DFT results

We ran LDA on AlGa3Sb4 in P-43m and found that its atomic volume is 27.9 Å^3/atom.
We ran r²SCAN on B2 TiRu in Pm-3m and found that its atomic volume is 14.4 Å^3/atom. Experiment gives it a volume of 14.42 Å³/atom (diffraction).
When 4H-silver in P63/mmc (-3% biaxial strain in the (0001) plane) is calculated with PET-OMat-S (machine-learned potential), the atomic volume is 17.2 Å^3/atom. When unstrained Ag (P63/mmc) is measured, the volume is 18.04 Å³/atom (diffraction).
When Ti2Ag in I4/mmm is calculated with GGA-PBEsol, the atomic volume is 16.6 Å^3/atom.
When TaVC in P3m1 is calculated with GGA-PBE, the atomic volume is 12.5 Å^3/atom.
We ran PBE+D3(BJ) on antifluorite lithium selenide in Fm-3m (-2% biaxial strain in the (111) plane) and found that its atomic volume is 16.2 Å^3/atom. As measured, unstrained Li2Se (Fm-3m) has a volume of 18.05 Å³/atom (diffraction).
When Cu2InScO4 in R-3m is calculated with PET-OMat-S+D3(BJ) (machine-learned potential), the atomic volume is 13.3 Å^3/atom.
When rock-salt titanium carbide in Fm-3m is calculated with GGA-PBE, the atomic volume is 10.2 Å^3/atom. In the lab, TiC (Fm-3m) shows a volume of 10.13 Å³/atom (diffraction).
When Zn2STe in P-4m2 is calculated with LAK, the atomic volume is 25.0 Å^3/atom.
When niobium carbide in Pm-3m is calculated with PET-OMat-S (machine-learned potential), the atomic volume is 13.9 Å^3/atom. In experiments on NbC (Fm-3m), the volume is 11.16 Å³/atom (diffraction).
When YB6 in Pm-3m is calculated with GGA-PBE, the atomic volume is 9.8 Å^3/atom.
We ran r²SCAN on LiAlSi in F-43m (at 2.5 GPa) and found that its atomic volume is 16.6 Å^3/atom. When LiAlSi (F-43m) at ambient pressure is measured, the volume is 17.38 Å³/atom (diffraction).
We ran GGA-PBEsol on half-Heusler LuNiSb in F-43m and found that its atomic volume is 19.7 Å^3/atom. In the lab, it shows a volume of 20.04 Å³/atom (diffraction).
When B3 aluminum antimonide is calculated with PET-OMAD-S (machine-learned potential), the atomic volume is 29.1 Å^3/atom. Measurements on it find a volume of 28.86 Å³/atom (diffraction).
We ran EAM (force field) on gamma-titanium aluminide (-2.4% uniaxial strain along [110]) and found that its atomic volume is 16.6 Å^3/atom.
We ran GGA-PBEsol on Mg3Al5 in Amm2 and found that its atomic volume is 18.2 Å^3/atom.